DFT results

| Compound | Space group | Functional | Result | measured |
|---|---|---|---|---|
| vacancy-ordered double perovskite Cs2PbCl6 | Fm-3m | DFT (LDA) | Voigt–Reuss–Hill shear modulus 9.82 GPa; E_VRH 25.26 GPa; elastic stiffness constant C11 28.67 GPa; elastic stiffness constant C12 15.16 GPa; elastic stiffness constant C44 12.62 GPa | - |
| bcc Ta | - | MACE-MPA-0 (machine-learned potential) | Voigt–Reuss–Hill shear modulus 34.27 GPa; E_VRH 97.32 GPa; elastic stiffness constant C11 240.5 GPa; elastic stiffness constant C12 183.9 GPa; elastic stiffness constant C44 38.95 GPa | shear modulus 68.6 GPa (bcc), Young's modulus 186 GPa (body-centered cubic, 298 K), C11 260.9 GPa (single crystal, 300 K, adiabatic), C12 157 GPa (cubic, single crystal, 298 K, adiabatic), C44 81.8 GPa (bcc, single crystal, 300 K, adiabatic) |
| hafnium tantalum niobium nitride (HfTa2Nb4N7) | Cm | PET-MAD-S 1.6 (machine-learned potential) | Voigt–Reuss–Hill shear modulus 125.3 GPa; E_VRH 323.6 GPa; Poisson's ratio (Voigt–Reuss–Hill average) 0.291; longitudinal wave speed c_L in a polycrystal 6.237 km/s; v_t (polycrystal) 3.385 km/s; θ_D from elastic constants 506.3 K | - |
| Hf-Zr-W-Nb compound HfZrW2Nb2 | Imm2 | SevenNet-0 (machine-learned potential) | Voigt–Reuss–Hill shear modulus 30.49 GPa; E_VRH 86.38 GPa | - |
| Al4Te2SeS | Cm | PET-OMAD-S+D3(BJ) (machine-learned potential) | Voigt–Reuss–Hill shear modulus 17.89 GPa; E_VRH 45.67 GPa; Poisson's ratio (Voigt–Reuss–Hill average) 0.276 | - |
| MgZnO2 | P-4m2 | rigid-ion Morse (force field) | Voigt–Reuss–Hill shear modulus 33.76 GPa; E_VRH 93.53 GPa; elastic stiffness constant C11 203.3 GPa; elastic stiffness constant C12 76.74 GPa; elastic stiffness constant C13 127.1 GPa; elastic stiffness constant C33 152.5 GPa | - |
| Fe-Co-Ni compound Fe3Co2Ni | P4/mmm | EAM (force field) | Voigt–Reuss–Hill shear modulus 58.99 GPa; E_VRH 158.2 GPa; elastic stiffness constant C11 191.3 GPa; elastic stiffness constant C12 153.5 GPa; elastic stiffness constant C13 153.7 GPa; elastic stiffness constant C33 191.7 GPa | - |
| indium aluminum arsenide (InAlAs2) | Amm2 | MACE-MPA-0 (machine-learned potential) | Voigt–Reuss–Hill shear modulus 32.21 GPa; E_VRH 84.03 GPa; Poisson's ratio (Voigt–Reuss–Hill average) 0.304; longitudinal wave speed c_L in a polycrystal 4.473 km/s; v_t (polycrystal) 2.372 km/s; θ_D from elastic constants 285.4 K | - |
| GaPO4 | I-4 | DFT-PBEsol | Voigt–Reuss–Hill shear modulus 17.29 GPa; E_VRH 42.68 GPa; elastic stiffness constant C11 52.14 GPa; elastic stiffness constant C12 -3.59 GPa; elastic stiffness constant C13 27.13 GPa | - |
| TaFe2 | Fd-3m | EAM (force field) | Voigt–Reuss–Hill shear modulus 93.23 GPa; E_VRH 245.6 GPa; elastic stiffness constant C11 338.1 GPa; elastic stiffness constant C12 167.2 GPa; elastic stiffness constant C44 98.79 GPa; Poisson's ratio (Voigt–Reuss–Hill average) 0.317 | TaFe2 (P63/mmc): Young's modulus 282 GPa (nanoindentation) |
| Ir2Ni2SiGe3 | Pm | PET-OMat-S (machine-learned potential) | Voigt–Reuss–Hill shear modulus 64.22 GPa; E_VRH 169.7 GPa | - |
| Hg3SeTe2 | Imm2 | PET-MAD-S 1.6 (machine-learned potential) | Voigt–Reuss–Hill shear modulus 11.66 GPa; E_VRH 31.93 GPa; Poisson's ratio (Voigt–Reuss–Hill average) 0.369; longitudinal wave speed c_L in a polycrystal 2.695 km/s; v_t (polycrystal) 1.229 km/s; θ_D from elastic constants 127.9 K | - |
| Rb6PAs | P-6m2 | PET-OMat-S (machine-learned potential) | Voigt–Reuss–Hill shear modulus 3.93 GPa; E_VRH 10.51 GPa; elastic stiffness constant C11 15.97 GPa; elastic stiffness constant C12 11.40 GPa; elastic stiffness constant C13 4.45 GPa; elastic stiffness constant C33 24.48 GPa | - |
| GaAlAsSb | P3m1 | PET-OMAD-S (machine-learned potential) | Voigt–Reuss–Hill shear modulus 29.99 GPa; E_VRH 76.23 GPa; elastic stiffness constant C11 97.52 GPa; elastic stiffness constant C12 38.39 GPa; elastic stiffness constant C13 27.88 GPa; elastic stiffness constant C33 116.2 GPa | - |
| beta-InSe | P63/mmc | DFT (LDA) | Voigt–Reuss–Hill shear modulus 16.53 GPa; E_VRH 42.74 GPa; elastic stiffness constant C11 70.49 GPa; elastic stiffness constant C12 25.51 GPa; elastic stiffness constant C13 18.18 GPa | - |
| barium zirconium tin oxide (Ba4Zr3SnO12) | P4/mmm | rigid-ion Morse (force field) | Voigt–Reuss–Hill shear modulus 101.8 GPa; E_VRH 255.4 GPa; elastic stiffness constant C11 351.0 GPa; elastic stiffness constant C12 85.57 GPa; elastic stiffness constant C13 86.69 GPa; elastic stiffness constant C33 343.4 GPa | - |